* hexagonal barium ruthenate (BaRuO$_3$) (space group P6$_3$mc), +3% biaxial strain in the (10-10) plane: r2SCAN DOS near E$_F$ (about ±0.2 eV) 0.648 states/eV per atom, strain energy 13.69 meV per atom, average in-plane stress (tensile positive) 5.191 GPa
* L12 trinickel aluminide, +1% biaxial strain in the (001) plane: OFR2 DOS near E$_F$ (about ±0.2 eV) 0.718 states/eV per atom, avg. Fermi velocity v$_F$ 2.708 10⁵ m/s, spin polarisation near the Fermi level -55.74 %, largest single-site spin moment (m$_{max}$) 0.292 Bohr magnetons; vs measured: unstrained Ni3Al (cubic Cu3Au type (L1_2), Pm-3m): ordered moment = 0.075 μB (for Ni, magnetisation)